Calculations on orthorhombic MgSnO2 (Pmm2, No. 25) (Pmm2 ordered phase, 67% dissimilar pairs) with r²SCAN+D3(BJ) yield a ρ_calc of 4.392 g/cm³, a mean nearest-neighbour distance of 2.033 Å, a unit cell dimension a of 5.451 Å, a b of 5.457 Å and a unit-cell parameter c of 8.897 Å.
Calculations on cubic ordered Mg0.5Zn0.5In2O4 (F-43m, No. 216) with GGA-PBE yield a V/N of 13.2 Å³/atom.
Calculations on orthorhombic TiCoSi (Pnma, No. 62) with GGA-PBEsol yield a ρ_calc of 5.910 g/cm³, a mean nearest-neighbour distance of 2.369 Å, a unit cell dimension a of 6.056 Å, a b of 3.675 Å, a unit-cell parameter c of 6.812 Å and an average distance from the Co site to its 12 nearest neighbors of 2.592 Å. Experimentally, it has a = 6.1 Å (powder, Guinier X-ray diffraction, on the paper's own axes).
Calculations on YSc2N3 (P-3m1) with r²SCAN+rVV10 (remark: without LO-TO splitting) yield a highest phonon wavenumber at q = 0 (without LO–TO splitting) of 639 cm⁻¹.
With r²SCAN, we obtain for B2 CoGa a single-crystal elastic constant C44 of 124.3 GPa, a ν_H of 0.320, a longitudinal sound speed in the polycrystalline material of 5.803 km s⁻¹, a speed of sound (shear waves, polycrystal) of 2.988 km s⁻¹ and a θ_D from the mean sound velocity of 441.3 K.
Calculations on orthorhombic Co7Ni (Pmm2, No. 25) (-0.75% equibiaxial strain in (001)) with r²SCAN yield a V/N of 10.5 Å³/atom.
Calculations on orthorhombic NiCuSi2 (Pmn2_1, No. 31) with DFT-LDA (remark: doubtful: it includes the strain energy of another functional's geometry) yield an E_form of -0.18 eV/atom.
With SevenNet-l3i5 (machine-learned potential), we obtain for trigonal ordered CuIn0.5Ga0.5O2 (P-3m1, No. 164) ([1-100], [0001] shear strain component = +2.25%) (remark: without LO-TO splitting) a highest phonon wavenumber at q = 0 (without LO–TO splitting) of 692 cm⁻¹.
With GGA-PBE, we obtain for hexagonal V5CoSb3 (P6_3/mcm, No. 193) a V/N of 15.8 Å³/atom.
With PET-MAD-S 1.6 (machine-learned potential), we obtain for rock-salt PbSe (Fm-3m) a V/N of 29.6 Å³/atom. Experimentally, PbSe (Fm-3m) has a volume of 28.67 Å³/atom (298 K, diffraction).
Calculations on trigonal Hf5NbC2N4 (P-3m1, No. 164) with MACE-MPA-0 (machine-learned potential) yield a single-crystal elastic constant C44 of 168.7 GPa.
With GGA-PBEsol, we obtain for B2 iron monoaluminide (at p = 5 GPa) a calculated band gap E_g of 0.00 eV. When FeAl (Pm-3m) at ambient pressure is measured, the band gap is 0 eV (metallic, no gap).
With GFN1-xTB (tight binding), we obtain for monoclinic zirconium triselenide (ZrSe3) (P2_1/m, No. 11) (under uniaxial strain of +2% in the [010] direction, other dimensions fixed) (remark: doubtful: the gap is so narrow that the bands may be crossed or inverted) a calculated band gap E_g of 0.13 eV. Measurements on unstrained ZrSe3 (ZrSe3 type, P21/m) find an optical gap of 1.25 eV.
Calculations on orthorhombic ordered Mg0.6Cd0.4O (Immm, No. 71) (+1% equibiaxial strain in (001)) with DFT-LDA yield a V/N of 10.9 Å³/atom.
With r²SCAN, we obtain for MnP-type nickel germanide (+2% equibiaxial strain in (001)) a near-Fermi-level density of states (DOS, window half-width ≈ 0.2 eV) of 0.261 states/eV per atom.
Calculations on hexagonal Na5LiSe6 (P-62m, No. 189) (at p = 6 GPa) with GGA-PBEsol yield a V/N of 20.7 Å³/atom.
Calculations on orthorhombic Sc2InAl3N6 (Amm2, No. 38) (+2% equibiaxial strain in (001)) with GGA-PBE yield a V/N of 10.6 Å³/atom.
With PET-OMat-S (machine-learned potential), we obtain for hexagonal Ti3Mo3SiGe2 (P-62m, No. 189) a compression modulus of 173 GPa.
With DFT-LDA, we obtain for cubic ordered Mg0.5Cd0.5Ga2O4 (F-43m, No. 216) an effective mass of electrons of 0.24 mₑ.
With HSE, we obtain for SnSi2Ge3 (Imm2) a calculated band gap E_g of 0.82 eV.
Calculations on trigonal praseodymium(III) oxide (Pr2O3) (P-3m1, No. 164) (ε_[0001] = +1%, uniaxial) with MS2 yield a net spin moment of 0.80 μB/atom.
With WC, we obtain for orthorhombic BaCoSO (Cmcm, No. 63) (ε_[010] = +1.5%, uniaxial) a calculated band gap E_g of 0.00 eV. Measurements on unstrained BaCoSO (Cmcm) find a band gap of 1.3 eV (single crystal, 295 K, optical conductivity from reflectance).
With GGA-PBE, we obtain for ε-TiH2 (I4/mmm) a (ρλ)_c of 13.87 10⁻¹⁶ Ω m².
Calculations on monoclinic ordered In0.625Ga0.375Te (C2, No. 5) ([100], [010] shear strain component = +1.5%) with GGA-PBEsol yield an energy difference ΔE with respect to the unstrained lattice of 0.371 meV/atom and a stress in shear of 0.269 GPa.